r²SCAN run on Ag2CuPO4 in P1 finished: a = 4.930 Å, b = 4.939 Å, c lattice constant = 5.209 Å
r²SCAN run on MgCd4Zn3S8 in Cm, Cu substituting for Cd (site 3 of 4), 12.5% Cu finished: a = 27.06 Å, b = 3.954 Å, c lattice constant = 6.875 Å, average of the 4 shortest interatomic distances from the doping site = 2.303 Å, atomic volume change ΔΩ/Ω0 = -2.317 %
r²SCAN run on Heusler FeCo2Ga finished: a = 5.671 Å [measured: a = 5.741 Å (polycrystal, 295 K, powder X-ray diffraction)]
GGA-PBEsol run on melilite-type Be2Nd2SiO7 finished: a = 7.421 Å, c lattice constant = 4.834 Å, ρ_calc = 5.571 g/cc, average nearest-neighbour interatomic distance = 1.726 Å, shortest interatomic distance = 1.568 Å [measured: a = 7.461 Å (295 K, powder X-ray diffraction)]
HSE run on SrBiNO5 in P1, As substituting for Bi, 1 in 4 finished: a = 5.581 Å, b = 5.782 Å, c lattice constant = 7.901 Å, average of the 4 shortest interatomic distances from the doping site = 1.938 Å, atomic volume change ΔΩ/Ω0 = -2.221 %
r²SCAN run on CaNiAgGe in P4/nmm finished: a = 3.969 Å, c lattice constant = 10.05 Å
r²SCAN run on CsRb3Cd2Sn2 in Pm finished: a = 7.152 Å, b = 6.785 Å, c lattice constant = 7.413 Å, cell angle beta (conventional cell) = 105.9 deg
r²SCAN run on Sr4Hf3ZrO12 in P-1, K substituting for Sr (site 2 of 2), 1 in 8 finished: a = 5.796 Å, b = 5.812 Å, c lattice constant = 8.194 Å, average of the 8 shortest interatomic distances from the doping site = 2.856 Å, atomic volume change ΔΩ/Ω0 = 0.660 %
r²SCAN run on Hf2Ti6C5 in Cm finished: a = 10.78 Å, b = 6.207 Å, c lattice constant = 6.174 Å
r²SCAN run on Sr2CuO2ClI in I4mm finished: a = 3.984 Å, c lattice constant = 18.34 Å, ρ_calc = 4.941 g/cc, average nearest-neighbour interatomic distance = 2.483 Å, shortest interatomic distance = 1.992 Å
r²SCAN run on Ba3Sc2Bi4 in C2/m finished: a = 15.81 Å, b = 4.952 Å, c lattice constant = 10.80 Å, ρ_calc = 6.215 g/cc, average nearest-neighbour interatomic distance = 3.078 Å, cell angle beta (conventional cell) = 122.4 deg
r²SCAN run on ZrSn2S2Se4, substitutional arsenic on the selenium site (site 4 of 4) in a sheet, 1 in 12 finished: a = 3.714 Å, b = 20.05 Å, vertical distance between the top and bottom atoms = 3.558 Å, average of the 3 shortest interatomic distances from the doping site = 2.685 Å, per-atom area change ΔA/A0 = -0.269 %
r²SCAN run on Cs2Pt3Se4 in Fmmm, P substituting for Se, 1 in 16 finished: a = 6.685 Å, b = 11.43 Å, c lattice constant = 14.07 Å, average of the 3 shortest interatomic distances from the doping site = 2.274 Å, atomic volume change ΔΩ/Ω0 = -0.196 %
r²SCAN run on MnCoPt6 in P4/mmm (remark: not the ground state) finished: a = 3.882 Å, c lattice constant = 7.826 Å
r²SCAN run on Pt3Ni2CuAl9 in P3m1, substitutional gallium on the platinum site (site 1 of 3), 1 in 9 finished: a = 4.153 Å, c lattice constant = 15.07 Å, average of the 11 shortest interatomic distances from the doping site = 2.681 Å, atomic volume change ΔΩ/Ω0 = 0.362 %
r²SCAN run on Hf2RuAu6 in C2/m finished: a = 13.05 Å, b = 3.869 Å, c lattice constant = 6.693 Å, ρ_calc = 17.29 g/cc, average nearest-neighbour interatomic distance = 2.775 Å, cell angle beta (conventional cell) = 111.2 deg
HSE run on SrCa2Te3 in P-3m1 finished: a = 4.585 Å, c lattice constant = 11.23 Å, ρ_calc = 4.471 g/cc, average nearest-neighbour interatomic distance = 3.223 Å, shortest interatomic distance = 3.204 Å
r²SCAN run on CaHfSiO5 in C2/c, substitutional lutetium on the calcium site, 16.7% Lu finished: a = 6.748 Å, b = 8.881 Å, c lattice constant = 7.369 Å, average of the 5 shortest interatomic distances from the doping site = 2.319 Å, atomic volume change ΔΩ/Ω0 = -0.191 %
r²SCAN run on SrPd5Bi2 in Immm finished: a = 4.239 Å, b = 7.031 Å, c lattice constant = 11.49 Å, ρ_calc = 10.06 g/cc, average nearest-neighbour interatomic distance = 2.777 Å, shortest interatomic distance = 2.695 Å
GGA-PBEsol run on SnGe3Si12 in P1 finished: a = 3.913 Å, b = 3.913 Å, c lattice constant = 25.75 Å
r²SCAN run on cubic inverse perovskite Ba3SnN, substitutional indium on the tin site, 1 in 8 finished: a = 5.541 Å, average of the 12 shortest interatomic distances from the doping site = 3.999 Å, atomic volume change ΔΩ/Ω0 = 0.387 %
HSE run on hexagonal InGaO3 in P63/mmc, Al substituting for Ga, 7.14% Al finished: a = 3.312 Å, c lattice constant = 12.03 Å, average of the 5 shortest interatomic distances from the doping site = 1.874 Å, atomic volume change ΔΩ/Ω0 = -0.418 %
r²SCAN run on chalcopyrite AgInS2 in I-42d, Ta substituting for Ag, 1 in 10 finished: a = 5.874 Å, c lattice constant = 11.54 Å, average of the 4 shortest interatomic distances from the doping site = 2.371 Å, atomic volume change ΔΩ/Ω0 = 1.151 %
r2SCAN+rVV10 run on GeBi2Te4 in R-3m, substitutional silver on the germanium site, 1 in 4 finished: a = 4.325 Å, c lattice constant = 41.37 Å, average of the 6 shortest interatomic distances from the doping site = 2.987 Å, atomic volume change ΔΩ/Ω0 = -1.875 %
r²SCAN run on La8GeTe4S3 in R-3m finished: a = 8.725 Å, c lattice constant = 22.20 Å
r²SCAN run on ScHf2NbCo8 in R3m finished: a = 4.778 Å, c lattice constant = 23.44 Å
r²SCAN run on CrPt6Au in P4/mmm, substitutional gallium on the platinum site (next to 4 Au and 8 Pt), 1 in 24 finished: a = 3.928 Å, c lattice constant = 7.908 Å, average of the 12 shortest interatomic distances from the doping site = 2.808 Å, atomic volume change ΔΩ/Ω0 = -0.139 %
r2SCAN+D3(BJ) run on TaNb2WS8 in P-6m2 finished: a = 3.287 Å, c lattice constant = 24.54 Å
r²SCAN run on In2Ga2AsSb3 in Amm2 finished: a = 4.394 Å, b = 8.822 Å, c lattice constant = 12.52 Å
r²SCAN run on LaAu2ZnAl2 in P-3m1 finished: a = 4.396 Å, c lattice constant = 7.222 Å, ρ_calc = 8.962 g/cc, average nearest-neighbour interatomic distance = 2.724 Å, shortest interatomic distance = 2.545 Å
GGA-PBEsol run on CoPd5 in R32, Fe substituting for Co, 1 in 4 finished: a = 4.693 Å, c lattice constant = 13.32 Å, average of the 12 shortest interatomic distances from the doping site = 2.713 Å, atomic volume change ΔΩ/Ω0 = 0.280 %
r²SCAN run on Sn4GeTe5 in I4, substitutional lead on the germanium site, 1 in 4 finished: a = 10.00 Å, c lattice constant = 6.430 Å, average of the 5 shortest interatomic distances from the doping site = 3.193 Å, atomic volume change ΔΩ/Ω0 = 1.170 %